1. Li4AlTaO6 in Amm2, +3% biaxial strain in the (100) plane: DFT-PBEsol hole mass (harmonic mean over directions) 2.117 m_e, energy relative to the unstrained cell 6.270 meV/atom, mean in-plane stress, positive in tension 3.364 GPa
2. AlIn2Sb3 in I-4m2, no. 119, under biaxial strain of +0.5% in the (001) plane: DFT-r2SCAN (remark: without LO-TO splitting) top optical phonon 307 cm-1
3. NbAs (niobium arsenide) in I41md, no. 109: DFT-PBEsol volume 17.1 Å³/atom; vs experimental value: volume = 17.39 Å³/atom (diffraction)
4. FeZn2Si in Fm-3m, no. 225, pressure: 12 GPa: DFT-PBE lattice constant a 5.816 Å, density 7.249 g/cm³, mean distance to the nearest neighbour 2.518 Å, mean distance from the Fe site to its 8 nearest neighbours 2.518 Å
5. Si7C9 in Pmm2, no. 25, pressure: 1.5 GPa: r2SCAN+rVV10 volume 12.8 Å³/atom
6. ZnCdSeTe in R3m, no. 160, under biaxial strain of -0.8% in the (0001) plane: HSE06@PBE computed band gap 1.38 eV
7. Al2O3 in R3m, +0.75% biaxial strain in the (0001) plane: DFT-PBEsol (remark: without LO-TO splitting) top optical phonon 809 cm-1; vs experimental value: unstrained Al2O3 (corundum, R-3c): highest zone-centre phonon = 751 cm⁻¹ (ceramic, Raman backscattering)
8. rock-salt indium nitride in Fm-3m, no. 225, under biaxial strain of +0.8% in the (001) plane: DFT-PBEsol volume 12.6 Å³/atom; vs experimental value: unstrained InN (P63mc): volume = 15.39 Å³/atom (diffraction)
9. ZnCdSSe in Cm, no. 8, under biaxial strain of +3% in the (010) plane: DFT-PBE lattice constant a 15.73 Å, lattice constant b 4.002 Å, lattice constant c 10.14 Å, density 4.675 g/cm³, mean distance to the nearest neighbour 2.474 Å, shortest distance from Cd to its first shell of neighbours 2.573 Å
10. half-Heusler BiNiY in F-43m, no. 216, under biaxial strain of -3% in the (001) plane: r2SCAN+rVV10 lowest optical phonon at the zone centre (negative if imaginary) 147.5 cm⁻¹
11. Ca2PdO2Cl2 in I4/mmm: DFT-PBE (remark: doubtful) density of states within about 0.2 eV of the Fermi level 0.267 states/eV per atom
12. RhO2 (rhodium dioxide), 2D form, biaxial strain ε∥ = +2%: DFT-r2SCAN work function 7.13 eV